Computed values

We ran DFT (PBE) on Ta2Nb4C3 (P-3m1) (+1.5% uniaxial deformation along [1-100]) and found that its E_strain is 3.285 meV/atom and its axial stress under uniaxial loading (tensile positive) is 4.758 GPa.
We ran DFT (PBEsol) on ordered Sc0.5In0.5N (R-3m) ((0001) in-plane biaxial strain of -1.2%) and found that its wavenumber of the lowest-lying optical phonon at the Brillouin zone centre (negative if imaginary) is 137.0 1/cm.
When ordered SrHf0.5Zr0.5O3 (P4/mmm) (constrained to the Sr2HfTiO6 lattice) is calculated with DFT (PBE) (remark: doubtful), the hole conductivity effective mass (directional harmonic mean) is 1.191 m0.
We ran DFT (PBE) on fluorite-type cobalt disilicide and found that its bulk elastic modulus is 179 GPa. In experiments on CoSi2 (Fm-3m), the bulk modulus is 158 GPa (298 K, 660 Å film on Si(100), from fitted C11 and C12, Brillouin scattering).
When rutile hafnia (P42/mnm) is calculated with MACE-MPA-0 (machine-learned potential), the Hill shear modulus is 103.4 GPa, the polycrystalline Young's modulus (Hill) is 266.6 GPa, the single-crystal elastic constant C11 is 265.3 GPa, the single-crystal elastic constant C12 is 177.0 GPa, the single-crystal elastic constant C13 is 148.2 GPa and the single-crystal elastic constant C33 is 455.3 GPa. Measurements on HfO2 (P21/c) find a shear modulus of 109.2 GPa (powder, sonic resonance at room temperature). Measurements on HfO2 (monoclinic, P21/c) find a Young's modulus of 240 GPa (298 K).
When wurtzite aluminum arsenide (P63mc) ((10-10) in-plane biaxial strain of +1.2%) is calculated with DFT (PBEsol), the V/N is 23.3 Å³ per atom. Measurements on unstrained AlAs (F-43m) find a volume of 22.67 Å³/atom (diffraction).
When BaPt5 (P6/mmm) (-1.5% (0001) biaxial strain, out-of-plane dimension fixed) is calculated with DFT (PBE), the N(E) within ~0.2 eV of EF is 0.637 states/eV per atom, the E_strain is 9.214 meV/atom and the average in-plane normal stress (+ tensile, − compressive) is -4.893 GPa.
We ran DFT (PBEsol) on Cd4ZnSeS4 (Cm) and found that its V/N is 24.0 Å³ per atom.
When Cs2ZnSnI6 (P4/m) is calculated with PET-OMat-S (machine-learned potential), the V/N is 44.0 Å³ per atom.
We ran DFT (PBE) on NiPdMn2Co4O8 (C2/m) and found that its heat of formation is -0.94 eV per atom.
When Cd5HgSe6 (P3m1) is calculated with DFT (PBEsol), the V/N is 28.3 Å³ per atom.
When Mo2ReS6 (P3m1) ((0001) in-plane biaxial strain of -3%) is calculated with PBE+D3(BJ), the lattice strain Δd/d0 of the (0001) planes is 2.710 %.
When ordered V3Ge0.5Si0.5 (Pm-3) (-1% uniaxial deformation along [001]) is calculated with PET-OMat-S (machine-learned potential), the E_strain is 0.621 meV/atom and the axial stress under uniaxial loading (tensile positive) is -1.325 GPa.
When RbAgSe (F-43m) is calculated with DFT (r2SCAN) (remark: without LO-TO splitting), the highest Γ-point phonon frequency is 149 1/cm.
When beta′-TaRu is calculated with r2SCAN+rVV10, the N(E) within ~0.2 eV of EF is 0.915 states/eV per atom and the Fermi-surface average of vF is 5.148 10⁵ m/s.
When PbGe3 (P63mc) (constrained to the SnGe3 lattice) is calculated with DFT (PBEsol), the N(E) within ~0.2 eV of EF is 0.153 states/eV per atom.
We ran DFT (LDA) on manganese metagermanate (R3c) ((0001) in-plane biaxial strain of -2.4%) and found that its net spin moment is 0.00 μB per atom.
When titanium orthosilicate (C2) ((001) in-plane biaxial strain of +2%) is calculated with RPBE (remark: doubtful), the hole conductivity effective mass (directional harmonic mean) is 1.876 m0.
When Sn4Si4C5Ge3 (P3m1) (at 1.5 GPa) is calculated with rev-vdW-DF2, the V/N is 17.0 Å³ per atom.
When ordered Si0.5Ge0.5 (P-3m1) is calculated with PET-OMAD-S (machine-learned potential), the Hill shear modulus is 46.63 GPa, the polycrystalline Young's modulus (Hill) is 116.2 GPa, the single-crystal elastic constant C11 is 143.0 GPa, the single-crystal elastic constant C12 is 49.49 GPa, the single-crystal elastic constant C13 is 33.66 GPa and the single-crystal elastic constant C33 is 165.5 GPa.
When ordered MgS0.25Se0.5Te0.25 (Pm) is calculated with PET-OMat-S (machine-learned potential), the Hill shear modulus is 15.44 GPa, the polycrystalline Young's modulus (Hill) is 41.41 GPa, the Poisson's ratio (Voigt–Reuss–Hill average) is 0.341, the vL (polycrystal) is 4.527 km/s, the transverse acoustic velocity vT in polycrystalline form is 2.224 km/s and the Debye temperature ΘD from the average sound velocity is 246.1 K.
When Na3Ag3P2 (Pmmm) is calculated with MACE-MPA-0 (machine-learned potential) (remark: without LO-TO splitting), the highest Γ-point phonon frequency is 455 1/cm.
We ran PET-OMAD-S (machine-learned potential) on NbTi3Si4 (Pmmm) and found that its wavenumber of the lowest-lying optical phonon at the Brillouin zone centre (negative if imaginary) is -34.68 1/cm.
We ran PBEsol+D3(BJ) on GaBPSb (P3m1) and found that its heat of formation is 0.00 eV per atom.
We ran PET-OMat-S (machine-learned potential) on HfCo3 (R-3m) and found that its Hill shear modulus is 52.59 GPa, its polycrystalline Young's modulus (Hill) is 141.9 GPa, its single-crystal elastic constant C11 is 230.5 GPa, its single-crystal elastic constant C12 is 122.3 GPa, its single-crystal elastic constant C13 is 106.8 GPa and its single-crystal elastic constant C33 is 277.3 GPa.
We ran DFT (PBEsol) on MnCoPtNi5 (Immm) and found that its net spin moment is 1.09 μB per atom.
We ran PBE+rVV10L on h-boron nitride (P63/mmc) ((0001) in-plane biaxial strain of -4.5%) and found that its calculated smallest direct gap is 4.085 eV. Measurements on BN (hexagonal (layered), P63/mmc) find a smallest direct gap of 6.42 eV (film, 300 K, photocurrent excitation spectroscopy).
When Sc7Hf4Co4 (Fm-3m) is calculated with DFT (PBE), the V/N is 19.0 Å³ per atom.
We ran DFT (PBEsol) on ScBi2FeO6 (R3) and found that its hole conductivity effective mass (directional harmonic mean) is 3.490 m0 and its max. atomic spin moment ms is 3.938 μ_B.
We ran hybrid DFT (HSE06) on ordered Sc0.25Al0.75N (P3m1) and found that its calculated smallest direct gap is 4.351 eV.
We ran DFT (PBE) on Ga (Cmce) (at 8 GPa) and found that its wavenumber of the lowest-lying optical phonon at the Brillouin zone centre (negative if imaginary) is 78.18 1/cm.
When Bi4AsTe4I (C2/m) (+3% (100) biaxial strain, out-of-plane dimension fixed) is calculated with PBE+D3(BJ), the E_strain is 15.59 meV/atom and the average in-plane normal stress (+ tensile, − compressive) is 2.366 GPa.